DFT results

crystal  symmetry  case  method  volume per atom [Å³ per atom]  measured
cubic boron monophosphide  -  -  PET-OMat-S (machine-learned potential)  11.7  volume = 11.68 Å³/atom (diffraction)
ordered Hf0.75Zr0.25N  P-6m2  -  optB88-vdW  11.8  -
zinc blende aluminum monophosphide  F-43m  +0.5% biaxial strain in the (001) plane  revPBE+D3  20.6  -
Al3PAs2  I-4m2  -  vdW-DF-cx  22.6  -
D019 Ni3Sn  -  -  SevenNet-0 (machine-learned potential)  12.9  volume = 12.89 Å³/atom (diffraction)
CaGa2  R-3m  -  LDA  22.7  -
delafossite copper aluminum dioxide  R-3m  at 4 GPa  vdW-DF  10.3  CuAlO2 (R-3m) at ambient pressure: volume = 10.04 Å³/atom (diffraction)
AuIn2  Fm-3m  -1% uniaxial strain along [001]  SevenNet-0 (machine-learned potential)  24.9  unstrained AuIn2 (Fm-3m): volume = 22.91 Å³/atom (diffraction)
cassiterite (tin(IV) oxide)  -  at 8 GPa  SevenNet-l3i5+D3(BJ) (machine-learned potential)  11.9  SnO2 (P42/mnm) at ambient pressure: volume = 11.97 Å³/atom (diffraction)
molybdenum monophosphide  P-6m2  at 6 GPa  vdW-DF-C09  14.0  MoP (P-6m2) at ambient pressure: volume = 14.35 Å³/atom (diffraction)
Ca2ZnN2  I4/mmm  +1.6% biaxial strain in the (001) plane  GGA-PBE  16.8  unstrained Ca2ZnN2 (I4/mmm): volume = 16.26 Å³/atom (diffraction)
BaCd2Sb2  P-3m1  -  GGA-PBE  33.2  -
ordered CdS0.5Te0.5  P-4m2  -  GGA-PBEsol  29.3  -
AgCl  P63mc  -  GGA-PBEsol  25.4  AgCl (Fm-3m): volume = 21.33 Å³/atom (diffraction)
magnesium monoxide  Fm-3m  +1.6% uniaxial strain along [001]  rigid-ion Morse (force field)  9.6  unstrained MgO (Fm-3m): volume = 9.34 Å³/atom (296 K, diffraction)
cubic diamond (carbon)  -  -  GGA-PBEsol  5.6  volume = 5.67 Å³/atom (diffraction)